DFT-PBEsol gives Sr3TiMoO7 [I4mm] (+0.8% uniaxial strain along [100]) a density of states N(E) averaged over approximately EF ± 0.4 eV of 0.223 states/eV per atom, an E_strained − E_unstrained of 0.657 meV/atom and a uniaxial stress (+ tensile, − compressive) of 2.192 GPa. GFN1-xTB (tight binding) gives PbSi7C4Ge4 [#156] a density of states N(E) averaged over approximately EF ± 0.4 eV of 0.302 states/eV per atom. DFT (LDA) predicts that Ni3Al7 [#229] (remark: doubtful) has a density of states N(E) averaged over approximately EF ± 0.4 eV of 0.248 states/eV per atom. DFT-PBE predicts that IrCo2 [#156] (ε_[1-100] = +1%, uniaxial) has a density of states N(E) averaged over approximately EF ± 0.4 eV of 1.165 states/eV per atom, a maximum spin magnetic moment on a single atom of 1.723 μB, an E_strained − E_unstrained of 1.382 meV/atom and a uniaxial stress (+ tensile, − compressive) of 3.524 GPa. DFT-PBE predicts that inverse trirutile iron tellurate (FM) has a density of states N(E) averaged over approximately EF ± 0.4 eV of 0.422 states/eV per atom, an electron spin polarization in an energy window around EF of -46.93 % and a maximum spin magnetic moment on a single atom of 1.091 μB. In the lab, Fe2TeO6 (P42/mnm) shows an ordered moment of 4.19 μB (powder, for Fe, 4.2 K, neutron diffraction). DFT-PBE gives CuMnO2 [#123] a density of states N(E) averaged over approximately EF ± 0.4 eV of 0.349 states/eV per atom and a maximum spin magnetic moment on a single atom of 4.109 μB. As measured, CuMnO2 (triclinic, magnetically ordered, P-1) has an ordered moment of 3.05 μB (powder, for Mn, earlier neutron diffraction). DFT-PBEsol gives CuMnSb [#119] ((001) biaxial strain, ε = -2%) a density of states N(E) averaged over approximately EF ± 0.4 eV of 0.340 states/eV per atom and a maximum spin magnetic moment on a single atom of 4.176 μB. Experiment gives unstrained CuMnSb (cubic half-Heusler, F-43m) an ordered moment of 3.95 μB (for Mn). DFT (LDA) predicts that Ta2WMo3C6 [Cm] (+4.5% uniaxial strain along [001]) has a density of states N(E) averaged over approximately EF ± 0.4 eV of 0.454 states/eV per atom. DFT (LDA) gives CoPt [#194] (nonmagnetic calculation) a density of states N(E) averaged over approximately EF ± 0.4 eV of 2.300 states/eV per atom. DFT-PBE gives Hf5ZrCN5 [P3m1] (at 8 GPa) a density of states N(E) averaged over approximately EF ± 0.4 eV of 0.278 states/eV per atom. DFT-PBE predicts that ordered W0.125Mo0.875N [#156] ((0001) biaxial strain, ε = -1.5%) has a density of states N(E) averaged over approximately EF ± 0.4 eV of 0.422 states/eV per atom, an E_strained − E_unstrained of 9.748 meV/atom and a mean in-plane normal stress in the tension-positive convention of -9.556 GPa. DFT (r2SCAN) predicts that Pt7Ge2Si2 [#156] has a density of states N(E) averaged over approximately EF ± 0.4 eV of 0.239 states/eV per atom.